Computed values

When Y2In2Se3S3 (No. 1) is calculated with r2SCAN meta-GGA, the atomic volume is 25.9 Å3/atom.
We ran HISS on α-titanium (+2% axial strain in the [0001] direction) and found that its atomic volume is 17.3 Å3/atom. In the lab, unstrained Ti (P63/mmc) shows a volume of 17.66 Å³/atom (diffraction).
We ran HSE06 hybrid DFT on ScFePt2 (C2/m) and found that its atomic volume is 15.6 Å3/atom.
We ran DFT (PBEsol) on Rb2LiTcO4 (No. 82) and found that its atomic volume is 16.5 Å3/atom.
When Nb2TiSiC4 (No. 156) is calculated with DFT (PBEsol), the atomic volume is 12.7 Å3/atom.
We ran rVV10 on PdSiS3 (No. 12) and found that its atomic volume is 21.2 Å3/atom.
We ran HSE06+D3(BJ) on Hf2NbSe6 (R-3) and found that its atomic volume is 22.2 Å3/atom.
When NiSc (No. 63) is calculated with r2SCAN meta-GGA, the atomic volume is 16.3 Å3/atom. Measurements on NiSc (Pm-3m) find a volume of 15.94 Å³/atom (diffraction).
We ran DFT-LDA on STe2 (Fmmm) and found that its atomic volume is 28.4 Å3/atom.
When In4GaP3Sb2 (No. 160) (at 4 GPa) is calculated with r2SCAN meta-GGA, the atomic volume is 26.5 Å3/atom.
When TiNbSe4 (No. 10) is calculated with HSE06+D3(BJ), the atomic volume is 20.0 Å3/atom.
When Ce2Zn2Al4SiGe (No. 38) is calculated with DFT (PBEsol), the atomic volume is 18.3 Å3/atom.
When Cs4TeHI (No. 107) is calculated with PBEsol+D3(BJ), the atomic volume is 41.9 Å3/atom.
We ran DFT (PBEsol) on Cs2NaLiS2 (No. 115) and found that its atomic volume is 27.5 Å3/atom.
When Zr3C (No. 167) is calculated with DFT (PBEsol), the atomic volume is 18.4 Å3/atom.
We ran DFT (PBEsol) on WSi2C3 (No. 44) (-0.75% axial strain in the [001] direction) and found that its atomic volume is 11.1 Å3/atom.